crystal	symmetry	case	lab value	method	remark	result
zinc carbodiimide (ZnCN2)	R-3m	-	-	r²SCAN	doubtful: two programs disagree under PBEsol	directionally averaged lattice thermal conductivity κL at 300 K 4.860 W/m·K; basal-plane (⊥ c) lattice thermal conductivity at T = 300 K 3.986 W/m·K; lattice thermal conductivity κL along c at 300 K 6.609 W/m·K; directionally averaged lattice thermal conductivity at 300 K without isotope scattering 4.893 W/m·K
cubic boron nitride	-	-	band gap = 6.5 eV (cubic, 300 K)	DD-RSH-CAM	-	calculated energy gap 6.76 eV
Al3BP3Sb	P3m1	-	-	MACE-MPA-0 (machine-learned potential)	-	atomic volume 20.3 Å³ per atom
RbInGeBr6	P312	-	-	MS0	-	formation energy per atom -1.08 eV/atom
TiMoS2Se2	P-6m2	-	-	LDA	-	elastic stiffness constant C33 65.35 GPa; elastic stiffness constant C44 10.70 GPa; Poisson's ratio (Voigt–Reuss–Hill average) 0.281
ordered Cd0.25Zn0.75Se0.25Te0.75	R3m	-	-	r2SCAN+D4	-	atomic volume 28.3 Å³ per atom
BaLa2HfO6	R3	-	-	rMGGAC	-	calculated energy gap 4.77 eV
Ti2V2CN3	Cmmm	-	-	PBEsol	-	electronic DOS in a window of about ±0.2 eV centered on the Fermi energy 0.522 states/eV per atom; polycrystalline shear modulus in the Voigt-Reuss-Hill approximation 201.4 GPa; Hill Young's modulus EH 496.1 GPa; Poisson's ratio (Voigt–Reuss–Hill average) 0.232; isotropic aggregate VP 9.958 km s⁻¹; isotropic aggregate VS 5.885 km s⁻¹
NaN3	C2/m	-	NaN3 (R-3m): formation enthalpy = 5.19 kcal/mol (298 K)	WC	doubtful: it includes the strain energy of another functional's geometry	formation energy per atom -0.12 eV/atom
ordered In0.25Ga0.5Al0.25P	Pm	-	-	r²SCAN	-	atomic volume 21.6 Å³ per atom
diiron triselenide (Fe2Se3)	R-3c	-	-	LDA	doubtful: it includes the strain energy of another functional's geometry	formation energy per atom -0.40 eV/atom
magnesium orthogermanate (Mg2GeO4)	Fd-3m	pressure: 3 GPa	Mg2GeO4 (Fd-3m) at ambient pressure: highest zone-centre phonon = 777 cm⁻¹ (powder, Raman)	PBEsol	without LO-TO splitting	maximum zone-center phonon frequency (no LO-TO splitting) 759 cm⁻¹
BeZn4Se3Te2	Imm2	uniaxial strain ∥ [010]: -0.5%	-	PBEsol	-	strain energy per atom 0.148 meV atom⁻¹; uniaxial stress (tension positive) -0.407 GPa
ordered Mg0.25Zn0.75S0.75Te0.25	Pmn21	-	-	PBEsol	without LO-TO splitting	maximum zone-center phonon frequency (no LO-TO splitting) 346 cm⁻¹
In2GeTe	I-42d	+1.6% biaxial strain in the (001) plane, other dimensions held	-	PBEsol	-	lowest q = 0 optical phonon frequency ν_opt (minus sign if imaginary) 40.39 cm⁻¹
ordered In0.25Al0.25Ga0.5P0.25Sb0.75	Cm	-	-	HSE06	-	ΔE_mix vs. R3m InGa3PSb3 and R3m InAl3PSb3 1.610 meV atom⁻¹
TiIr	Pmma	-	-	HSE06	-	formation energy per atom -1.00 eV/atom
Y3AlN4	R3m	with the lattice vectors of In3AlN4	-	MACE-MPA-0 (machine-learned potential)	without LO-TO splitting	maximum zone-center phonon frequency (no LO-TO splitting) 783 cm⁻¹
Ta2MoCN2	Ama2	-	-	r²SCAN	-	atomic volume 11.3 Å³ per atom
LuCu4In	F-43m	-	-	LDA	-	atomic volume 14.2 Å³ per atom
TiNi4Cu	F-43m	-	-	HSE06	-	formation energy per atom -0.13 eV/atom
SrScPd2Al	I-4m2	-	-	MS1	-	electronic DOS in a window of about ±0.2 eV centered on the Fermi energy 0.617 states/eV per atom
Sr2OIBr	Ima2	-	-	PBEsol	-	lowest q = 0 optical phonon frequency ν_opt (minus sign if imaginary) 45.49 cm⁻¹; mean high-frequency relative permittivity 3.796; polarization-averaged long-wavelength refractive index 1.948
Bi2OS2	P4/nmm	+3% biaxial strain in (110), no Poisson relaxation	-	r2SCAN+D3(BJ)	without LO-TO splitting	maximum zone-center phonon frequency (no LO-TO splitting) 466 cm⁻¹